The point defect V_Y[0] (4-fold site) in Y3Al2 in P4/mbm (30-atom host supercell, Al-rich regime) was studied in vdW-DF2 (remark: doubtful: it includes the strain energy of another functional's geometry), where its formation energy equals 1.08 eV. Within DFT-r2SCAN, K2H2SSe in P-1 is found to have a m_e* of 0.40 m_e. YSbS3(0 1 0) surface in P21/m (6.1-Å-thick slab) was studied in vdW-DF3-opt1, where its ionization energy equals 5.68 eV. Within DFT-r2SCAN, Pd7InGe2(1 0 0) surface in I4/mmm (8.0-Å-thick slab) is found to have a surface energy γ of 1.34 J m⁻². Within DFT (LDA), oP10-chromium tetraboride is found to have an electronic DOS in a window of about ±0.4 eV centered on the Fermi energy of 0.125 states/eV per atom. A sheet of HfPt2S3Se3 was studied in HSE12s (remark: doubtful), where its conduction band minimum below the vacuum level equals 4.61 eV. magnesium tetraboride (MgB4) in Pnma was studied in DFT-PBEsol, where its computed largest E_g near the Fermi energy equals 0.337 eV and its computed HOMO-LUMO gap equals 0.337 eV. A 2D form of Pb2CdI6 in P-31m (2-layer-thick film) was studied in HSE06+D3, where its avg. NN distance r_NN equals 3.072 Å, its thickness d from the bottommost to the topmost atom equals 10.73 Å and its mean layer spacing equals 7.160 Å. Within PET-OMat-S (machine-learned potential), the point defect Nb_Ta (12-fold site) in Ta3B2 in P4/mbm (1-in-24 replacement) is found to have a substitution energy E_sub of 0.08 eV. A vanadium-on-Cr substitution in barite-type barium chromate(VI) (1-in-8 replacement) was studied in r²SCAN+rVV10 (remark: doubtful: it includes the strain energy of another functional's geometry), where its substitution energy E_sub equals 0.23 eV. GeSc2Te4 in I-4m2 was studied in DFT-PBEsol, where its formation energy per atom equals -0.82 eV/atom. Ca2ScO3 in Immm was studied in MS0, where its electronic DOS in a window of about ±0.2 eV centered on the Fermi energy equals 0.266 states/eV per atom. Sc4Al3N7 in R3m was studied in SevenNet-0 (machine-learned potential), where its compression modulus equals 259 GPa. Within DFT-r2SCAN, the point defect Pd_Ca[0] (16-fold site) in Ca3Pd7Ag2 in C2/m (36-atom host supercell, chemical potentials taken from the elemental phases) is found to have a formation energy of 2.37 eV. Within r²SCAN+SOC, NbRuN in P4/nmm is found to have a V/N of 12.0 Å³ per atom. Within DFT-PBEsol, the point defect Li_Sn in Ruddlesden-Popper dibarium stannate in I4/mmm (1-in-5 replacement) is found to have a substitution energy E_sub of 5.47 eV. A neutral Mn-on-Bi antisite (site 2 of 2) in MnBi2GeS6 in R3 (30-atom cell) was studied in PBEsol+DMFT (remark: not the ground state; doubtful: the cells may differ in a second way, such as a distortion that only some of them made, so their differences needn't come from the stated change), where its maximum long-time d-shell magnetic moment in the paramagnetic phase equals 4.684 μB and its instantaneous d-shell moment (maximum over sites) equals 4.718 μB. Ta5W4Ru(1 1 0) surface in P4/mmm (6.8-Å-thick slab) was studied in DFT-HSE06 (remark: doubtful: it includes the strain energy of another functional's geometry), where its surface energy γ equals 3.33 J m⁻². Within DFT-PBEsol, HfTi3Bi2P2(11-20) surface in P3m1 (9.2-Å-thick slab) is found to have a surface energy γ of 1.64 J m⁻². A neutral Sr vacancy (next to 4 Ga and 3 Zn) in Sr4Zn3Ga in Pmm2 (32-atom cell) was studied in r²SCAN+SOC, where its electronic DOS in a window of about ±0.4 eV centered on the Fermi energy equals 0.751 states/eV per atom. Within DFT-HSE06, the point defect N_i[0] in Mg8Rh2Au in P-1 (33-atom host supercell) is found to have an electronic DOS in a window of about ±0.4 eV centered on the Fermi energy of 0.273 states/eV per atom. MoRu(1 0 0) surface in C2 (10.5-Å-thick slab) was studied in DFT-PBEsol, where its electron work function equals 4.38 eV. AgRa2ReS4O2 in I4/mmm was studied in DFT-PBEsol, where its formation energy per atom equals -1.21 eV/atom. KScSeTe(11-20) surface in R3m (4.1-Å-thick slab) was studied in DFT-HSE06, where its surface energy γ equals 0.26 J m⁻². Within HSE06+D3, a 2D form of ordered InSe0.75S0.25 in P2/m (2-layer-thick film) is found to have an avg. NN distance r_NN of 2.595 Å, a thickness d from the bottommost to the topmost atom of 13.79 Å and a mean layer spacing of 8.492 Å. Within MEAM (force field), Ni5Cu(1 1 0) surface in P4/mmm (5.2-Å-thick slab) is found to have a surface energy γ of 1.81 J m⁻². Sc4ZrTi3Co8 in Pm-3m was studied in DFT-PBEsol, where its V/N equals 13.9 Å³ per atom. Within DFT-HSE06, the (100) surface of Cs2TeCl4Br2 in I4/mmm (3.8 Å film) is found to have a computed band gap of 3.53 eV. Within PBEsol+DMFT, the point defect As_Sn in Sc3RuCo2Sn3 in P-62m (1-in-9 replacement) is found to have a maximum long-time d-shell magnetic moment in the paramagnetic phase of 0.382 μB and an instantaneous d-shell moment (maximum over sites) of 1.456 μB. Zr3Te(1 1 0) surface in P4/mmm (5.2-Å-thick slab) was studied in DFT-HSE06, where its electronic DOS in a window of about ±0.2 eV centered on the Fermi energy equals 0.945 states/eV per atom. Within DFT-HSE06, LiScSi2O6 in C2/c is found to have an a-axis lattice constant of 9.805 Å, a cell parameter along the b axis of 9.005 Å and a unit cell dimension c of 5.366 Å. Measurements on it find a = 9.805, b = 8.949, c = 5.358 Å (powder, 295 K, X-ray diffraction, on the paper's own axes). Within DFT-PBEsol, Ta4CdRh11 in Amm2 (closely spaced dopants) (remark: doubtful) is found to have an energy change ΔE on forming the pair from isolated defects of -0.226 eV.